Simulation summary

Mn2VSe3 (No. 6), chromium-on-manganese substitution (8-fold site), sublattice concentration 1/8 / HSE06 / calculated widest band gap in the vicinity of the Fermi level: 0.587 eV / calculated E_LUMO − E_HOMO: 0.587 eV / net spin magnetic moment per cell: 1 μB / highest spin moment of any atom: 4.129 μB
SnGeSi10 (No. 156), indium-on-tin substitution, sublattice concentration 1/4 / GAM / calculated E_LUMO − E_HOMO: 0.000 eV
GeBi4Te7 (No. 164), scandium-on-bismuth substitution (site 2 of 2), sublattice concentration 1/12 / MS0 (remark: doubtful: it includes the strain energy of another functional's geometry) / substitution energy E_sub: -2.68 eV
Ag2ZnIn2S5 (Cm), (010) surface, 6.0 Å film / PBEsol / E_surf: 0.54 J m-2
PtIr3Hf12 (No. 202) / r2SCAN / formation energy per atom: -0.51 eV per atom
Ni2Pt2W (001) (No. 12), d_slab = 8.6 Å / optB88-vdW / work function φ: 4.88 eV
Mo2Ru3Ni (P-6m2), W substituting for Mo, 25% W / HISS (remark: doubtful) / net spin magnetic moment per cell: 2.357 μB / highest spin moment of any atom: 0.975 μB
Ag3CuAc4O4SeS3 (No. 8) / r2SCAN / hole eff. mass (directional harmonic avg.): 0.661 m_e / formation energy referenced to the I4mm phases of Ac4Cu4O4SeS3 and Ac4Ag4O4SeS3: 9.322 meV/atom
TiS2I2, Hf substituting for Ti in a sheet, 1 in 8 / HSE06 / calculated widest band gap in the vicinity of the Fermi level: 1.815 eV / calculated E_LUMO − E_HOMO: 1.815 eV
GaIn3P4 (No. 221) / HSE06 / calculated energy band gap: 0.00 eV [observed: In0.75Ga0.25P (P63mc): band gap = 1.6 eV (nanostructure, 10 K, photoluminescence assigned to band-to-band emission)]
GaCuAu4 (010) (No. 65), d_slab = 10.9 Å / HSE06 / calculated energy band gap: 0.00 eV
CuYOSe (No. 129), lithium-on-copper substitution, sublattice concentration 1/8 / optB86b-vdW (remark: doubtful: it includes the strain energy of another functional's geometry) / substitution energy E_sub: -1.84 eV
AlAg2F5, slab model of the (010) surface, film thickness ~14 Å, plane indexed on the ordered lattice, Cl replacing the outermost F atoms / r2SCAN / calculated energy band gap: 1.69 eV
h-TiBaO3 / HSE06 (remark: doubtful: it includes the strain energy of another functional's geometry) / formation energy per atom: -3.23 eV per atom [observed: TiBaO3 (P4mm): formation enthalpy = -1659.8 kJ/mol, or -3.4405 eV/atom (298 K)]
RuK2F6 (No. 164), neutral oxygen at an interstitial site, periodic cell with 27 atoms / r2SCAN (remark: doubtful: the cells may be in different spin or electronic states, so their differences needn't come from the stated change) / N(E) within ~0.4 eV of EF: 0.231 states/eV per atom
Sn6Au2NiPd (010) (No. 14), d_slab = 12.8 Å / N12 (remark: doubtful: it includes the strain energy of another functional's geometry) / E_surf: 0.61 J m-2
1T-VS2 (No. 164), tin-on-sulfur substitution, sublattice concentration 1/18 / TM / N(E) within ~0.4 eV of EF: 0.605 states/eV per atom / spin polarization near EF: 31.73 % / net spin magnetic moment per cell: 10.49 μB / highest spin moment of any atom: 1.299 μB
WGe2 (Pnma), (100) surface, 12.7 Å film / PBEsol / work function φ: 4.95 eV
NbHf2TiO8 (No. 25), erbium-on-hafnium substitution (site 2 of 2), sublattice concentration 1/4 / HSEsol / net spin magnetic moment per cell: 2.223 μB / highest spin moment of any atom: 2.959 μB
Ga4AsSb3 (P-4m2), neutral As vacancy, 32-atom cell / r2SCAN / calculated E_LUMO − E_HOMO: 0.000 eV
CuAg4La5 (110) (No. 123), d_slab = 7.8 Å / r2SCAN / work function φ: 2.95 eV
TiCs2P2 (No. 72), neutral missing cesium atom, 30-atom supercell, elemental reference states / MACE-MPA-0 (machine-learned potential) / E_f: 1.36 eV
W2Ta5 (No. 166) / PET-OMAD-S (machine-learned potential) / average volume per atom: 17.0 Å³/atom
ZrPdTe4 (P-3m1), neutral Te-on-Zr antisite, 24-atom cell, from the pure elements / PET-OMat-S (machine-learned potential) (remark: doubtful: it includes the strain energy of another functional's geometry) / E_f: 3.53 eV
wurtzite ZnTe (No. 186), germanium-on-tellurium substitution, sublattice concentration 1/18 / HSE06 / calculated widest band gap in the vicinity of the Fermi level: 1.819 eV / calculated E_LUMO − E_HOMO: 0.000 eV [observed: ZnTe (P63mc): band gap = 2.3 eV (nanostructure, micro-photoluminescence of single nanowires at room temperature)]
Rh2La5Ge (No. 69), neutral germanium on the rhodium site, 32-atom supercell, elemental reference states / BEEF-vdW (remark: doubtful: it includes the strain energy of another functional's geometry) / E_f: -0.12 eV
PdSi (P4/nmm) / PBEsol / N(E) within ~0.4 eV of EF: 0.262 states/eV per atom
Sc2PBi (11-20) (No. 160), d_slab = 3.7 Å / r2SCAN / N(E) within ~0.2 eV of EF: 0.132 states/eV per atom
Pb3SnCs4Br12 (No. 87) / HSE06 / average volume per atom: 40.9 Å³/atom
CuNi5Te8 (I-4m2) / PBEsol / N(E) within ~0.4 eV of EF: 0.615 states/eV per atom
CdMgO2 (No. 59), neutral missing oxygen atom (next to 4 Cd and 2 Mg), 32-atom supercell, elemental reference states / HSE06 / E_f: 3.62 eV
Al3InP3Sb (No. 160), zinc-on-aluminum substitution (next to 4 P), sublattice concentration 1/12 / r2SCAN / substitution energy E_sub: 0.87 eV